Computed values

HfSb2 [P4/nmm] / OFR2 / V/N 23.7 Å³/atom; vs measured: HfSb2 (Pnnm): volume = 24.00 Å³/atom (diffraction)
B6Nb2V [R-3m, No. 166] / DFT-r2SCAN / V/N 8.8 Å³/atom
Nb8Ti [C2/m, No. 12] / PET-MAD-S 1.6 (machine-learned potential) / V/N 18.1 Å³/atom
AuNiSn6 [C2/m, No. 12] / DFT-PBEsol / V/N 25.3 Å³/atom
As2LaSb4Y5 [P1, No. 1] / DFT-r2SCAN / V/N 29.0 Å³/atom
S3Sc6Se2 [C2/m, No. 12] / PET-MAD-S 1.6 (machine-learned potential) / V/N 19.6 Å³/atom
In3MgY4 [I4/mmm, No. 139] / PET-MAD-S 1.6 (machine-learned potential) / V/N 26.6 Å³/atom
Ba2O6SnTi [Fm-3m, No. 225] / rigid-ion Morse (force field) / V/N 13.4 Å³/atom